[MACE-MPA-0 (machine-learned potential)] Li2Pt [P63/mmc]: volume = 13.7 Å³ per atom [experiment: Li2Pt (P6/mmm): volume 13.46 Å³/atom (diffraction)]
[PET-OMat-S (machine-learned potential)] AgCuAu2Sn2 [Immm], -0.75% uniaxial strain along [001]: energy relative to the unstrained cell = 0.248 meV/atom, uniaxial stress, positive in tension = -0.534 GPa